With LDA, we obtain for tetragonal Sr2TiTaO6 (P4/mmm, tetragonal) an average DOS within approximately ±0.2 eV of the Fermi level of 0.194 states/eV per atom. Calculations on tetragonal KRu4O8 (I4/m, tetragonal) (+1% uniaxial deformation along [001], cell otherwise fixed) with PBE yield an average DOS within approximately ±0.4 eV of the Fermi level of 0.679 states/eV per atom, an elastic strain energy of 1.185 meV/atom and a uniaxial tensile stress (negative in compression) of 3.708 GPa. Calculations on tetragonal Pt2CuIn (P4/mmm, tetragonal) with PBEsol yield an average DOS within approximately ±0.2 eV of the Fermi level of 0.268 states/eV per atom, a mean Fermi speed of 6.263 10⁵ m/s, a direction-averaged Drude plasma frequency of 5.034 eV, a Drude plasma frequency for light polarized in the basal plane of 4.463 eV, a c-axis unscreened plasma energy of 6.016 eV and a ⟨ρλ⟩ (orientational average) of 15.52 10⁻¹⁶ Ω m². With MACE-MPA-0 (machine-learned potential), we obtain for monoclinic Lu4TiO4Se4 (C2/m, monoclinic) a cell volume per atom of 18 Å3/atom. With SevenNet-0 (machine-learned potential), we obtain for Sn6S5Se (P2/m) a lowest zone-centre optic mode frequency (negative when imaginary) of -97.40 1/cm. Calculations on ScAlO3 (R3) (R3 order with 50% unlike pairs) with MACE-MPA-0 (machine-learned potential) yield a cell volume per atom of 10 Å3/atom. Measurements on ScAlO3 (Pnma) find a volume of 9.30 Å³/atom (293 K, diffraction). With PBEsol, we obtain for rhombohedral InGa3P4 (R3m, rhombohedral) (under biaxial strain of +3% in the (0001) plane, other dimensions fixed) a calculated min. direct gap of 0.729 eV. Calculations on orthorhombic Pb6W2O10Br3Cl (Amm2, orthorhombic) with PBE yield a harmonic mean of the directional hole effective masses of 0.973 m_0.